Simulation summary

Within DFT (r2SCAN), orthorhombic Ge₂W (Pnma, orthorhombic) (spin polarization neglected) is found to have a ΔHf of 0.1 eV/atom.
Within a Pourbaix diagram (r2SCAN, with tabulated energies of ions and oxides), NaAl4W3Re4O27 (P21) (pH: 7) is found to have an aqueous decomposition free energy ΔG_pbx at 1.23 V and pH 7 of 0.24 eV/atom, a fraction of non-O, non-H atoms dissolved or released as gas at pH 7 and 1.23 V of 67 % and a V(O-containing solid products)/V(parent) at pH 7, E = 1.23 V of 0.4.
Within hybrid DFT (HSE06), Zn4SeS3 (P63mc) is found to have a computed band gap of 3.1 eV.
cubic AsPdZn (F4̄3m, cubic) was studied in anisotropic Eliashberg theory in PBEsol, where its anisotropic Eliashberg Tc equals 4.7 K.
monoclinic BBiO₃ (Cc, monoclinic) was studied in hybrid DFT (HSE06), where its computed band gap equals 4.6 eV.
Within DFT (r2SCAN), trigonal FO₂Ta (P3₁21, trigonal) is found to have a density ρ of 6.43 g/cm^3, an energy relative to the most stable decomposition products of -39 meV/atom and a cohesive energy of 6.87 eV/atom.
rhombohedral InScSe₂ (R3̄m, rhombohedral) was studied in vdW-DF-cx, where its computed band gap equals 0.0 eV.
Within DFT (r2SCAN), orthorhombic Pd₇Zn₈ (Immm, orthorhombic) is found to have a ΔHf of -0.6 eV/atom.